Calculated properties

r2SCAN predicts that CaThGe3 in Immm has an average volume per atom of 23.9 A^3/atom.
r2SCAN+rVV10 predicts that PbTiO3 in Fd-3m has an average volume per atom of 13.3 A^3/atom. In the lab, PbTiO3 (P4mm) shows a volume of 12.63 Å³/atom (diffraction).
r2SCAN gives AsLaRhSi2 in I4mm an average volume per atom of 18.8 A^3/atom.
r2SCAN gives AlKSi in P4/nmm an average volume per atom of 24.9 A^3/atom.